First-principles data

Meep, on r2SCAN with the gap of HSE06 predicts that CaAlGeH [P6_3mc] has an extinction ratio of the wire-grid polariser at a wavelength of 193 nm of 15.3 dB and a transmission of the wire grid at 193 nm of 29 %.

Experiment gives Sr2Mn2CuAs2O2 (alloy, I4/mmm) an ordered moment of 3.89 μB (for Mn, 4 K, neutron powder diffraction). r2SCAN gives Sr2Mn2CuAs2O2 [I-4m2] a maximum on-site magnetic moment of 3.90 Bohr magnetons, a magnetization of 0.01 T, a magnitude of the spin polarization at the Fermi level of 44 % and an energy change from FM to the most stable non-FM ordering of -68 meV per magnetic atom.

r2SCAN+rVV10 gives Ba6NiAg2 [Amm2] an enthalpy of formation of -0.01 eV atom⁻¹.

r2SCAN+rVV10 predicts that SnGeS3 [P21/c] has a B0 of 19 GPa.

r2SCAN+rVV10 gives CrPSe3 [C2/m] (remark: the magnetic order is undecided) a total magnetic moment per atom of 0.60 μB per atom.

r2SCAN+rVV10 predicts that Ag2Ga2TeSe3 [C2] has an enthalpy of formation of -0.45 eV atom⁻¹.

r2SCAN, from the Fermi surface predicts that Pd3Ag [Cmmm] has an average Drude plasma frequency of 6.17 eV.

Boltzmann equation in r2SCAN gives Ca6ZrO8 [Fm-3m] an off-diagonal share of the lattice thermal conductivity at 300 K from r2SCAN Boltzmann transport of 5.52 %, an anisotropy factor κ_lat(max)/κ_lat(min) at T = 300 K from the BTE with the r2SCAN meta-GGA of 1.00, a lowest principal lattice thermal conductivity at 300 K from the phonon Boltzmann equation with r2SCAN force constants of 7.49 W/mK, a mean relative phonon linewidth at 300 K (BTE, r2SCAN) of 1.91 %, an average κL at 300 K (BTE, r2SCAN) of 7.49 W/mK and an average lattice thermal conductivity at 300 K for a grain size of 20 nm (r2SCAN) of 2.92 W/mK.

r2SCAN predicts that ZnTi4N3 [Cmcm] has an enthalpy of formation of -1.56 eV atom⁻¹.

AMSET without the carriers' screening of phonons (r2SCAN's bands fitted to HSE06's, with spin-orbit coupling) gives Sr3CeS7 [Imm2] a Fröhlich scattering fraction for electrons in the impurity-free crystal at 300 K of 88 %, an n-type power factor anisotropy at 300 K (AMSET, best-axis peak over worst-axis value at the same doping) of 21.7, a maximum n-type power factor along the best axis at 300 K (AMSET) of 3.5 μW/(cm K²), an n-type electrical conductivity from AMSET at a carrier density of 10¹⁹ cm⁻³ and T = 300 K of 1 S/cm and a μn from AMSET at 300 K and 10¹⁹ electrons/cm³ of 1 cm²/(V s).

r2SCAN+rVV10 predicts that LaIn2Bi [P4/mmm] has a B0 of 55 GPa.

r2SCAN predicts that Li6Sr5 [Cmmm] has an intermediate principal plasma energy normalized to the largest of 0.81, a solar absorptance of a flat surface of 14 %, a luminous transmittance in daylight (10 nm film) of 75.9 %, a plasmonic quality factor −ε1/ε2 at 555 nm of 4.08, a reflectance at 555 nm of 84 % and a difference in reflectivity between polarization directions at a wavelength of 555 nm of 2 points.